[DFT-PBEsol] ordered In0.5Al0.5P0.5Sb0.5 (Pmm2): maximum first-shell In–neighbour separation r_max = 3.235 Å
[DFT-PBE] ordered CuCl0.2Br0.8 (I4/mmm): softest optical mode frequency at q = 0 (negative if unstable) = -75.08 1/cm
[DFT-PBEsol] KLaTi2O6 (Amm2), +2% uniaxial strain along [100]: elastic strain energy = 3.694 meV per atom, tension-positive uniaxial stress = 5.057 GPa
[MACE-MPA-0 (machine-learned potential)] Ge2ZrNbO6 (Amm2): enthalpy of formation = -2.2 eV/atom
[DFT-PBEsol] ordered In1.5Al0.5O3 (R3): D_calc = 6.710 g cm⁻³, mean distance to the closest neighbouring atom = 1.996 Å, cell parameter a = 5.337 Å, c-axis lattice parameter = 14.07 Å, average of the 6 shortest interatomic distances from the Al site = 1.950 Å
[DFT-PBE] PdNi3Si4 (Pmc21): enthalpy of formation = -0.5 eV/atom
[DFT-PBE] SnGeN2 (Ima2), +3% biaxial strain in the (010) plane, other dimensions held: effective mass of electrons = 0.30 m₀
[PBE+D3(BJ)] InSbSe2Te (R3m): softest optical mode frequency at q = 0 (negative if unstable) = 47.78 1/cm
[CHGNet 0.3.0 (machine-learned potential)] beta-cobalt aluminide: longitudinal sound velocity v_l (polycrystalline) = 6.312 km s⁻¹, S-wave velocity of the polycrystalline material = 3.012 km s⁻¹, Θ_D (elastic) = 445.3 K [measured: Debye temperature = 630 K (calorimetric, adiabatic low-temperature calorimetry)]
[MACE-MPA-0+D3(BJ) (machine-learned potential)] ordered Ga0.5Al0.5N (P3m1): cell volume per atom = 11 Å3/atom
[DFT-PBE] ordered Cd0.5Zn0.5H2 (Cmmm): enthalpy of formation = 0.3 eV/atom
[PBE+D3(BJ)] As2Sr2CaCu2O8 (I4/mmm): enthalpy of formation = -1.6 eV/atom
[revPBE] rutile titanium dioxide, -0.75% uniaxial strain along [001] (remark: doubtful: it includes the strain energy of another functional's geometry): elastic strain energy = 3.333 meV per atom
[DFT (LDA)] Sr2ZrSnO6 (I4/m) (remark: doubtful: it includes the strain energy of another functional's geometry): enthalpy of formation = -3.2 eV/atom
[DFT-PBEsol] α-Si3N4 (P31c): theoretical band gap E_g = 4.5 eV [measured: optical gap = 5.6 eV (powder, diffuse reflectance edge)]
[rev-vdW-DF2] CrMnCl3Br3 (R3): magnetic moment = 0.1 μ_B/atom
[PET-MAD-S 1.6 (machine-learned potential)] TaWMo2P4 (P3m1) (remark: doubtful: it relaxed to a cell whose proportions differ from the given one's by over 8%): softest optical mode frequency at q = 0 (negative if unstable) = -59.03 1/cm
[DFT-PBEsol] La2NiSiSe6 (P4/mmm), at 5 GPa: theoretical band gap E_g = 0.0 eV
[DFT-PBEsol] ordered Sn0.5Si0.5O2 (C2): hole effective mass m_h* harmonically averaged over directions = 1.964 m₀
[SevenNet-l3i5 (machine-learned potential)] diruthenium phosphide (Pnma), +0.5% biaxial strain in the (001) plane: cell volume per atom = 13 Å3/atom [measured: unstrained Ru2P (Pnma): volume = 13.09 Å³/atom (diffraction)]
[DFT-r2SCAN] zirconium silicate (Pmmm), at 5 GPa: cell parameter a = 2.965 Å, b-axis length = 6.405 Å, c-axis lattice parameter = 6.538 Å, D_calc = 4.903 g cm⁻³, mean distance to the closest neighbouring atom = 1.882 Å, average of the 6 shortest interatomic distances from the Zr site = 2.024 Å [measured: ZrSiO4 (zircon, I41/amd) at ambient pressure: density = 4.7 g/cm³ (298 K)]
[DFT-HSE06] InVN2Cl2 (Cm): theoretical band gap E_g = 2.7 eV
[PET-OMAD-S+D3(BJ) (machine-learned potential)] ordered InSe0.25S0.75 (P3m1): enthalpy of formation = -0.5 eV/atom
[PET-OMAD-S (machine-learned potential)] Cd3GaN (Pm-3m): enthalpy of formation = 0.5 eV/atom